DFT results

BaMnF₄ (barium manganese fluoride) [Cmc2₁]
functional: r2SCAN
remark: in its own antiferromagnetic order
magnetization M: 0.00 μ_B/atom

cubic nickel chromite
functional: HSE06+D3
remark: D3 may have made this false; in its own antiferromagnetic order
magnetization M: 0.00 μ_B/atom
observed: saturation moment per atom = 0.0471 μB (spinel)

La₄FeSb₂Se₁₀ [Pbcm]
functional: LDA
remark: in its own antiferromagnetic order
magnetization M: 0.00 μ_B/atom

KEuSiS₄ [P2₁]
functional: r2SCAN+D3
magnetization M: 0.86 μ_B/atom

brownmillerite Sr₂Co₂O₅ [Ima2]
functional: BLYP
magnetization M: 0.11 μ_B/atom

Ba₂GdInTe₅ [Cmc2₁]
functional: rVV10
remark: in its own antiferromagnetic order
magnetization M: 0.00 μ_B/atom

Sc₂Co [I4/mcm]
functional: PBE
magnetization M: 0.00 μ_B/atom

Gd2CuO4 [I4/mmm]
functional: revPBE+D3
remark: in its own antiferromagnetic order
magnetization M: 0.00 μ_B/atom

L21 Co₂FeGa
functional: r2SCAN
magnetization M: 1.30 μ_B/atom
observed: saturation moment per atom = 1.26 μB

Sr2CuO2Cl2 [I4/mmm]
functional: BLYP
magnetization M: 0.00 μ_B/atom

tetragonal Heusler Rh₂FeSn
functional: LAK
magnetization M: 1.06 μ_B/atom
observed: saturation moment per atom = 0.925 μB (tetragonally distorted Heusler, 4.2 K)

trirutile cobalt antimonate
functional: PBEsol
remark: in its own antiferromagnetic order
magnetization M: 0.00 μ_B/atom

NaCeP₂Se₆ [P2₁/c]
functional: r2SCAN
magnetization M: 0.10 μ_B/atom

Co2VGa [Fm-3m]
functional: MS2
magnetization M: 0.50 μ_B/atom
observed: saturation moment per atom = 0.48 μB

YGa [Cmcm]
functional: PBE
magnetization M: 0.00 μ_B/atom

Ba₂GdNbO₆ (barium gadolinium niobate) [I4/m]
functional: r2SCANh
magnetization M: 0.70 μ_B/atom